First-principles data

* SnO₂ (tin dioxide) (space group P6₃/mmc, No. 194): r2SCAN volume 28.8 Å³ per atom [experimental value: SnO2 (P42/mnm): volume 11.92 Å³/atom (diffraction)]
* Hf₃C₂Sb (space group P6₃/mmc, No. 194), ε_biax = -0.75% in the (0001) plane: SevenNet-l3i5 (machine-learned potential) volume 15.9 Å³ per atom
* C₆H₁₄Fe₂N₄O₄Se₂ (space group P1̄, No. 2): r²SCAN+rVV10 volume 10.6 Å³ per atom
* enargite-type copper selenophosphate, ε_biax = -2% in the (001) plane: PBEsol volume 19.6 Å³ per atom [experimental value: unstrained Cu3PSe4 (Pmn21): volume 20.39 Å³/atom (diffraction)]
* C₁₆H₄Cl₄N₄ (space group P1̄, No. 2), ε_biax = +0.5% in the (010) plane: PET-OMAD-S+D3(BJ) (machine-learned potential) (remark: doubtful: it relaxed to a cell whose proportions differ from the given one's by over 8%) volume 12.3 Å³ per atom [experimental value: unstrained C16H4Cl4N4 (P-1): volume 12.89 Å³/atom (296 K, diffraction)]
* CoAg6Cu5 (space group Immm): EAM (force field) volume 14.8 Å³ per atom
* Sc₅Ge₃ (space group P6₃/mcm, No. 193), ε_biax = -1.5% in the (0001) plane: r²SCAN+SOC volume 19.7 Å³ per atom
* Na3TaF8 (space group C2/c), at 8 GPa: PET-OMat-S+D3(BJ) (machine-learned potential) volume 11.0 Å³ per atom [experimental value: Na3TaF8 (C2/c) at ambient pressure: volume 12.28 Å³/atom (153 K, diffraction)]